First-principles data

r2SCAN gives AuCaSn (space group Imm2, no. 44) a 11 component of the elastic stiffness tensor in Voigt notation of 141 GPa, a 12 component of the elastic stiffness tensor in Voigt notation of 29.7 GPa, a 13 component of the elastic stiffness tensor in Voigt notation of 63.0 GPa, a 22 component of the elastic stiffness tensor in Voigt notation of 75.4 GPa, a 23 component of the elastic stiffness tensor in Voigt notation of 33.4 GPa and a 33 component of the elastic stiffness tensor in Voigt notation of 134 GPa.
r2SCAN+rVV10 predicts that C9H8N4O2S (space group P-1) has an average Bader charge of C of 0.20 e, an average Bader charge of H of 0.19 e, an average Bader charge of O of -0.49 e, an average Bader charge of N of -0.65 e and an average Bader charge of S of 0.27 e.
r2SCAN gives Ba3Pt7B2 (space group R-3m) a formation energy per atom of -0.76 eV atom⁻¹.
In the lab, C2Eu (C2/c) shows a saturation moment per atom of 2.233 μB (ceramic, 2.5 K, vibrating sample magnetometry up to 14 T). r2SCAN predicts that C2Eu (space group C2/c, no. 15) has a net magnetization of 0.00 μ_B/atom.